BeCdGeO4 [I-4] was studied in MACE-MPA-0+D3(BJ) (machine-learned potential), where its atomic volume equals 12.2 Å3/atom.

In3Al3P2Sb4 [P3m1] (at 6 GPa) was studied in DFT (PBEsol), where its atomic volume equals 26.2 Å3/atom.

Within r2SCAN+D3(BJ), Rb2VCl3F [Immm] (+1.6% uniaxial strain along [001]) (remark: not the ground state) is found to have an atomic volume of 25.0 Å3/atom.

Within DFT (r2SCAN), strontium indium oxide [P21/m] is found to have an atomic volume of 14.7 Å3/atom. In the lab, SrIn2O4 (Pnma) shows a volume of 13.10 Å³/atom (diffraction).

NaLi2Sb [R3m] was studied in hybrid DFT (HSE06), where its atomic volume equals 25.0 Å3/atom.

Within PET-OMAD-S+D3(BJ) (machine-learned potential), Cd2HgZn2Se5 [R3m] is found to have an atomic volume of 25.1 Å3/atom.

InAl5As4P2 [P3m1] was studied in DFT (r2SCAN), where its atomic volume equals 22.9 Å3/atom.

Within BEEF-vdW, AlB2-type ScZn2 is found to have an atomic volume of 17.8 Å3/atom.